wolframite-type scandium orthotantalate by r²SCAN -> E_ST (hole) 0.60 eV, self-trapped hole level depth 1.76 eV
ordered MgW0.5Mo2.5Se4 in P1, neutral V_Se defect by r²SCAN -> vacancy-induced change in total magnetic moment 0.00 Bohr magnetons
AlZn in R-3m, (0001) facet, sites: 1 by RPA, on RPBE's structures -> Cl adsorption energy (RPA) -0.75 eV
ReRh3W2 in P2/c by r²SCAN -> mean energy for a set of vacant lattice sites 3.10 eV
tellurium(IV) oxide in P2_1/c by HSE -> theoretical band-gap energy 4.23 eV; vs measured: TeO2 (amorphous): optical gap 3.79 eV (UV optical absorption)
COTc3 in P-3m1 by r²SCAN -> ΔH_f -0.53 eV/atom
CrMn2O6Sb in P-1 by r2SCAN+U -> maximum atomic magnetic moment μ_max 4.18 Bohr magnetons, saturation magnetisation μ_0M_s 0.00 T, ferromagnetic stabilization energy relative to the lowest competing magnetic order -39 meV per magnetic atom; vs measured: CrMn2O6Sb (P21/c): ordered moment 4.8 μB (for Mn, 2 K, neutron powder diffraction)
Be4TeSe3 in Pmn21 by r2SCAN+rVV10 -> total magnetic moment per atom 0.00 μ_B/atom
Ga2ZnZr in I4/mmm, (114) facet by r²SCAN -> E_surf 1.24 J m⁻²
Bi23MoAs8Te23Se in P1 by r2SCAN+rVV10 -> cell volume per atom 33.2 A^3/atom
AcN2 in P3_121 by r²SCAN -> total magnetic moment per atom 0.00 μ_B/atom
hexagonal zirconium(II) oxide in P-62m by r²SCAN -> density 6.92 g/cm³, decomposition energy ΔE_d (compound minus competing phases) -42 meV atom⁻¹, cohesive energy of the solid 7.17 eV/atom, N(E_F) 0.02 per eV per atom
Lu2Mg3O6 in Fddd by r²SCAN -> bulk modulus B_0 128 GPa
Li4Mg2Se2Si in P-3m1 by r²SCAN -> total magnetic moment per atom 0.00 μ_B/atom
Li12Cu10Te11 in P1 by r2SCAN+rVV10 -> total magnetic moment per atom 0.00 μ_B/atom
Eu3F7 in P63/m by r²SCAN (remark: the magnetic order is undecided) -> maximum atomic magnetic moment μ_max 6.48 Bohr magnetons, saturation magnetisation μ_0M_s 1.38 T, abs((N_↑ − N_↓)/(N_↑ + N_↓)) at E_F 100 %, ferromagnetic stabilization energy relative to the lowest competing magnetic order 1 meV per magnetic atom
Al2TeO6 in Pbcn by DD-r2SCANH with spin-orbit coupling -> DD-r²SCANH direct–fundamental gap difference E_g,dir − E_g 0.00 eV
Rb2BiNbO6 in P4mm by r²SCAN -> theoretical band-gap energy 0.00 eV
hafnium digermanide in C2/m by r²SCAN -> density 9.67 g/cm³, cohesive energy of the solid 5.06 eV/atom, N(E_F) 0.518 per eV per atom
HfTi2N3 in Cmmm, (100) surface by r²SCAN -> E_surf 1.52 J m⁻²
CaY5Si6Te18 in P1 by RPBE (remark: on (001)) -> potential of zero charge (RPBE) 0.91 V, double-layer capacitance (RPBE) 12.1 μF/cm²
ordered Cd0.25Zn0.75Te in I-42m, (102) facet by the study of adsorption in HSE06+D4 (starting from r2SCAN+rVV10's structures) -> E_ads(O) from HSE06+D4 1.97 eV, E_ads(S) from HSE06+D4 0.51 eV, ΔE_O* − ΔE_S* at the HSE06-D4 level 1.46 eV
FePd13 in C2/m, (010) facet by r²SCAN -> electron work function 4.71 eV
BaHfN2 in P4/nmm by HSE -> theoretical band-gap energy 2.27 eV; vs measured: band gap 2.17 eV (polycrystal, optical absorption edge)
ScIn2O2 in R-3m by r²SCAN -> shear elastic modulus 29 GPa, elastic modulus 75 GPa
O12WY6 in R-3 by HSE -> theoretical band-gap energy 4.70 eV
CaGe3Ir in Pm-3n by r²SCAN -> total magnetic moment per atom 0.00 μ_B/atom
Bi8CsW60Zr8 in P4/mmm by r2SCAN+rVV10 -> cell volume per atom 19.4 A^3/atom
InAsO4 in C2/m by r2SCAN+rVV10 -> density 5.32 g/cm³, decomposition energy ΔE_d (compound minus competing phases) 92 meV atom⁻¹, cohesive energy of the solid 4.43 eV/atom
Mg12ReTe16Zn3 in I-43m by r2SCAN+rVV10 -> bulk modulus B_0 41 GPa
KTl2In3Te2Se4 in I4/mcm by HSE -> theoretical smallest direct band-gap energy E_g,dir 1.68 eV, theoretical E_g (with SOC) 1.40 eV
CaHgMo4O16Sr2 in P-4 by r2SCAN+rVV10 -> density 5.38 g/cm³, decomposition energy ΔE_d (compound minus competing phases) 15 meV atom⁻¹, cohesive energy of the solid 5.65 eV/atom